First-principles data

PdPtSeS3 in Cm, monoclinic was studied in rev-vdW-DF2, where its calculated bandgap equals 0.25 eV.
As measured, bulk Y3Ir (Pnma) has a band gap of 0 eV (metallic, no gap). Within HSE06, the (100) surface of Y3Ir in Pnma (3.6 Å film) is found to have a calculated bandgap of 0.00 eV.
Within HSE06, GaCoMo in F-43m, cubic is found to have a calculated bandgap of 0.32 eV.
Zn2AuCu5Y8 in I4/mmm, tetragonal was studied in HSE06, where its calculated bandgap equals 0.00 eV.
Within PBEsol, the (10-10) surface of Sc3IrGa5 in P-62m (5.7 Å film) is found to have a calculated bandgap of 0.00 eV.
Within HSE06, BiIn2Sb in P-4m2, tetragonal is found to have a calculated bandgap of 0.00 eV.
Sr2P in Fd-3m, cubic was studied in HSE06, where its calculated bandgap equals 0.00 eV.
Within HSE12, ZnPd2La2 in C2/m, monoclinic is found to have a calculated bandgap of 0.00 eV.
Within HSE06, TaZr2Ge2 in P4/mbm, tetragonal is found to have a calculated bandgap of 0.00 eV.
Within HSE06, a (010) slab of Zn5Pd6Y (about 12 Å thick ({110} on the underlying tetragonal axes)) is found to have a calculated bandgap of 0.00 eV.
Ga5In3P4As4 in Cm, monoclinic was studied in HSE06, where its calculated bandgap equals 1.23 eV.
Within HSEsol, CdGe2O5 in P-1, triclinic is found to have a calculated bandgap of 3.49 eV.
Within HSE06@PBE, Cd2MgSe3 in P3m1, trigonal is found to have a calculated bandgap of 1.83 eV.
Within HSE12s, HfP2O6F2 in P-3m1, trigonal is found to have a calculated bandgap of 7.08 eV.
a Pt2YLa(0 1 0) slab in Amm2, orthorhombic (5.7 Å film) was studied in HISS, where its calculated bandgap equals 0.00 eV.
Within HSEsol, SnP2O6F2 in P-3 is found to have a calculated bandgap of 6.57 eV.
Within HSE06, a Bi2SnAu(1 0 0) slab in Pmmn, orthorhombic (7.8 Å film) is found to have a calculated bandgap of 0.00 eV.
Within vdW-DF-cx, a FeRuLaSi2(1 0 0) slab in I-4m2, tetragonal (4.1 Å film) is found to have a calculated bandgap of 0.00 eV.
SnCaSrO4 in Cmcm, orthorhombic was studied in HSE06, where its calculated bandgap equals 4.52 eV.
A (001) slab of AgCl (silver monochloride) (about 8 Å thick, with Na for the outermost Ag) was studied in r2SCAN, where its calculated bandgap equals 2.55 eV.
Al2In2NAs3 in P-4m2, tetragonal was studied in WC, where its calculated bandgap equals 0.00 eV.
Within GW (G₀W₀@PBE), PtSn2S6 in R-3, rhombohedral is found to have a calculated bandgap of 2.51 eV.
The (110) surface of WMn2Si in Fm-3m (6.1 Å film) was studied in HISS, where its calculated bandgap equals 0.00 eV.
a Zn4Mg5(1 0 0) slab in I4/mmm, tetragonal (13.1 Å film) was studied in HSEsol, where its calculated bandgap equals 0.00 eV.
Within PBEsol, a ZnCd3S3Te(0 1 0) slab in Cm, monoclinic (8.3 Å film) is found to have a calculated bandgap of 1.80 eV.
Within HSE06, a (110) slab of ordered PdIn0.5Al0.5 (about 9 Å thick, with Hf for the outermost Al) is found to have a calculated bandgap of 0.00 eV.
A (001) slab of SnTiZr (about 8 Å thick (on the ordered crystal's own axes), with Pb for the outermost Sn) was studied in HSE12, where its calculated bandgap equals 0.00 eV.
The (11-20) surface of Sc2ZrN2 in R-3m (11.2 Å film) was studied in HSE06, where its calculated bandgap equals 0.00 eV.
Within HSE06, SnAg2BaTe2SSe in P1, triclinic is found to have a calculated bandgap of 1.03 eV.
CoFe2 in P-6m2, hexagonal was studied in HSEsol, where its calculated bandgap equals 0.00 eV.
Within PBEsol, a SnCu2Sr(11-20) slab in R-3m, rhombohedral (4.4 Å film) is found to have a calculated bandgap of 0.00 eV.
Al2BAs3 in Imm2, orthorhombic was studied in HSE12, where its calculated bandgap equals 1.67 eV.